compound, space group, case, theory, remark, result, lab value
Mg2Co5B4, Fmmm, -, r²SCAN, the magnetic order is undecided, net moment 0.1 μB/atom, -
AgMgGaSe3, #8, (010) facet, r2SCAN+rVV10, -, surface energy 0.5 J/m2, -
FeRhS4, P21/c, (10-1) surface, r²SCAN, -, surface energy 0.7 J/m2, -
Ag2HgSnSe2S2, #5, -, G₀W₀@r2SCAN (with r2SCAN's spin-orbit coupling added), -, calculated least direct gap by G0W0 with spin-orbit coupling 0.54 eV; calculated excess of the least direct gap over the band gap by G0W0 with spin-orbit coupling 0.00 eV, -
Pt5InSi, #123, -, r²SCAN, -, density 16.69 g/cm³; energy above competing phases -5 meV/atom; cohesive energy 5.67 eV/atom; states at Fermi level 0.41 per eV per atom, -
Ti2V2O7, #12, -, r2SCAN+U, -, net moment 0.0 μB/atom, -
B19 MoRh, -, -, the RPA on a reaction (on r2SCAN's orbitals), -, energy given off on taking up solid S by the RPA 1.39 eV per S atom, -
AgAlTeSe, #24, -, HSE06, -, calculated band gap 2.0 eV, -
chalcopyrite ZnGeAs2, #122, -, r²SCAN, -, volume 23 Å³/atom, volume = 22.40 Å³/atom (diffraction)
Zr3ZnN, #63, (011) facet, r²SCAN, -, surface energy 1.9 J/m2, -
Mn3Co8Si5, Pm-3m, -, "r2SCAN, Reuss's bound at 300 K", -, Reuss bulk modulus at 300 K by r2SCAN 226.1 GPa, -
La2Co2Ag, Cmmm, -, r2SCAN+DMFT at 600 K with a fixed double counting, -, "magnetic ions' share of the states at the poorer edge of the gap by DMFT, taken as 0 if there is no gap or a wide band sets it 0.00 %", -